Calculated properties

chalcopyrite AGSe in I-42d
functional: HSE06 with spin-orbit coupling
minimum direct gap minus fundamental gap from HSE06 with spin-orbit coupling: 0.00 eV
decrease in the HSE06 bandgap on including SOC: 0.06 eV

beta-Zn2V2O7 in C2/m
functional: GGA-PBEsol
average volume per atom: 12.0 Å³/atom
experiment: volume 12.71 Å³/atom (diffraction)

Ca7V3N9 in P21/m, (101) surface
functional: r2SCAN meta-GGA
surface energy per unit area: 0.91 J m-2

ZrNb2Al4 in I4/mmm, (101) face
functional: r2SCAN meta-GGA
surface energy per unit area: 1.96 J m-2

L21 Co2TiAl, (110) face
functional: RPBE
O adsorption energy (RPBE): -1.24 eV
C adsorption energy (RPBE): 1.23 eV
difference in energy of adsorption (C minus O) at the GGA-RPBE level: 2.465 eV

Ba5Sc6O14 in Cmc2_1
functional: r2SCAN meta-GGA
ρ_calc: 4.26 g/cc
formation energy ΔE_cp relative to the most competing phases: 128 meV per atom
atomization energy per atom: 6.33 eV per atom

Zn2TaN3 in Cmc2_1
functional: HSE06 with spin-orbit coupling where it matters, over all directions
m_e*: 0.79 m0

Sc5GeTe4 in I4/m
functional: GGA-PBEsol
average volume per atom: 23.6 Å³/atom